Calculated properties

HfTiPd2Cu2In2 (P-4m2) was studied in r2SCAN, where its cell volume per atom equals 16.3 Å³ per atom.
Within r2SCAN+rVV10, K3AcBr6 (P21/c) is found to have a cell volume per atom of 37.4 Å³ per atom.
Within r2SCAN, Eu5Pt4 (Pnma) is found to have a cell volume per atom of 25.3 Å³ per atom.
Within r2SCAN, Li3Ce2US6 (C2/m) is found to have a cell volume per atom of 22.3 Å³ per atom.
MnGeON (P4/nmm) was studied in r2SCAN+rVV10, where its cell volume per atom equals 13.6 Å³ per atom.
CsK(BH4)2 (R-3m) was studied in r2SCAN, where its cell volume per atom equals 14.0 Å³ per atom.
Within r2SCAN, YCu2P2 (P-3m1) is found to have a cell volume per atom of 16.8 Å³ per atom.
Ca3Pd7As4 (C2/m) was studied in r2SCAN, where its cell volume per atom equals 18.1 Å³ per atom.
KLiThBr6 (P-31c) was studied in r2SCAN+rVV10, where its cell volume per atom equals 34.5 Å³ per atom.
LaIrAsF (P4/nmm) was studied in r2SCAN, where its cell volume per atom equals 17.8 Å³ per atom.
MgZn2-type LuOs2 was studied in r2SCAN, where its cell volume per atom equals 17.3 Å³ per atom.
Within r2SCAN, La6HfO12 (R-3) is found to have a cell volume per atom of 16.3 Å³ per atom.
Within r2SCAN, MgZrZnIn (Pmmm) is found to have a cell volume per atom of 19.6 Å³ per atom.
Within r2SCAN, VNi3Ga2 (P4/mmm) is found to have a cell volume per atom of 12.0 Å³ per atom.
SrAgBi2 (I4/mmm) was studied in r2SCAN+rVV10, where its cell volume per atom equals 28.9 Å³ per atom.
Within r2SCAN+rVV10, Ba2Pd2Bi (Immm) is found to have a cell volume per atom of 28.2 Å³ per atom.
Within r2SCAN+U+rVV10, Fe2VBr8 (C2/m) is found to have a cell volume per atom of 29.4 Å³ per atom.
Within r2SCAN, YNi3Ga2 (P6/mmm) is found to have a cell volume per atom of 14.7 Å³ per atom. Experimentally, it has a volume of 14.99 Å³/atom (diffraction).
Hf7Pt3 (P63mc) was studied in r2SCAN, where its cell volume per atom equals 21.0 Å³ per atom.
Within r2SCAN, Ni3RhCu2 (C2/c) is found to have a cell volume per atom of 11.5 Å³ per atom.
Mn2AlSi (I4/mmm) was studied in r2SCAN, where its cell volume per atom equals 12.9 Å³ per atom.
Cs3BiF8 (P63mc) was studied in r2SCAN, where its cell volume per atom equals 20.8 Å³ per atom.
BaMg2Si2 (P21/m) was studied in r2SCAN, where its cell volume per atom equals 24.2 Å³ per atom. Measurements on BaMg2Si2 (I4/mmm) find a volume of 23.98 Å³/atom (diffraction).
AgMnPuO6 (P-31c) was studied in r2SCAN+U, where its cell volume per atom equals 12.8 Å³ per atom.